Calculated properties

When RhNiCd₂ [P4/mmm, No. 123] is calculated with HSE06 hybrid DFT, the density of states within about 0.2 eV of the Fermi level is 0.229 states/eV per atom, the mean Fermi velocity is 7.735 10⁵ m/s, the shear modulus (Hill average) is 56.28 GPa, the Young's modulus (Hill average) is 148.2 GPa, the elastic constant C11 is 228.8 GPa and the elastic constant C12 is 59.96 GPa. We ran DFT-LDA on MgSc₃O [Pm-3m, No. 221] (+3% [110]/[001] shear strain) and found that its density of states within about 0.2 eV of the Fermi level is 0.609 states/eV per atom, its energy relative to the unstrained cell is 3.758 meV/atom and its shear stress is 2.334 GPa. When Ag₃In [P6₃/mmc, No. 194] is calculated with r2SCAN+rVV10, the density of states within about 0.2 eV of the Fermi level is 0.288 states/eV per atom. When NaNiTiS₄ [Cm, No. 8] (at p = 2.5 GPa) is calculated with optB86b-vdW, the density of states within about 0.2 eV of the Fermi level is 0.492 states/eV per atom. When TaAlB₄ [P6/mmm, No. 191] is calculated with rev-vdW-DF2, the density of states within about 0.2 eV of the Fermi level is 0.130 states/eV per atom. When Ta₆WPt [I4/mmm, No. 139] is calculated with DFT-LDA, the density of states within about 0.2 eV of the Fermi level is 0.581 states/eV per atom. When B2 cobalt monoaluminide (+1% (111) biaxial strain) is calculated with HSE06 hybrid DFT, the density of states within about 0.2 eV of the Fermi level is 0.204 states/eV per atom, the mean Fermi velocity is 3.511 10⁵ m/s, the energy relative to the unstrained cell is 3.284 meV/atom and the mean in-plane stress, positive in tension is 4.654 GPa. Experiment gives unstrained Ni0.5Pt0.5 (alloy, Fm-3m) an ordered moment of 0.28 μB (for Ni, magnetic diffuse neutron scattering). When PtNi [R-3m] (+1% biaxial strain in the (11-20) plane, other dimensions held) is calculated with r2SCAN meta-GGA, the density of states within about 0.2 eV of the Fermi level is 0.602 states/eV per atom, the mean Fermi velocity is 5.516 10⁵ m/s, the spin polarisation near the Fermi level is -39.63 %, the largest spin moment on one atom is 1.005 μB, the energy relative to the unstrained cell is 4.173 meV/atom and the mean in-plane stress, positive in tension is 4.829 GPa. When ordered Hf₀.₂Zr₀.₈ [Immm, No. 71] ((010)-plane biaxial strain: +2%, cell clamped out of plane) is calculated with HSE06 hybrid DFT, the density of states within about 0.2 eV of the Fermi level is 0.608 states/eV per atom, the energy relative to the unstrained cell is 13.43 meV/atom and the mean in-plane stress, positive in tension is 4.453 GPa. When HfZrS3Te [P3m1] is calculated with rVV10, the density of states within about 0.2 eV of the Fermi level is 0.247 states/eV per atom. When antiperovskite Y₃SnC is calculated with DFT-LDA, the density of states within about 0.2 eV of the Fermi level is 0.412 states/eV per atom. When 1T-VSe2 [P-3m1] (+1.6% biaxial strain in the (0001) plane, other dimensions held) is calculated with r2SCAN+D3(BJ)+SOC, the density of states within about 0.2 eV of the Fermi level is 0.541 states/eV per atom, the largest spin moment on one atom is 1.360 μB and the largest orbital moment on one atom, in size is 0.027 μB.